First-principles data

Calculations on SrMgZnN2 in I4mm with DFT (PBEsol) yield a volume per atom of 15.9 Å3/atom.
Calculations on SnO2 in Ama2 with DFT (PBEsol) yield a volume per atom of 22.3 Å3/atom. When SnO2 (P42/mnm) is measured, the volume is 11.92 Å³/atom (diffraction).
With rVV10, we obtain for HfTeSe in C2/m (under 4 GPa) a volume per atom of 26.1 Å3/atom.
With DFT (LDA), we obtain for ordered Mg0.75Cd0.25S in P-43m ([001] axis strained uniaxially by -2.25%) a volume per atom of 22.7 Å3/atom.
With HSE12s, we obtain for Ti6AlSiC4 in P-6m2 a volume per atom of 12.1 Å3/atom.
Calculations on ordered Mg0.25Cd0.25Zn0.5O in R3m with PET-MAD-S 1.6 (machine-learned potential) yield a volume per atom of 12.8 Å3/atom.
With DFT (r2SCAN), we obtain for Hf2Ge in I4/mcm a volume per atom of 19.2 Å3/atom.
Calculations on Ta4CO3 in Pm-3m with TM yield a volume per atom of 11.1 Å3/atom.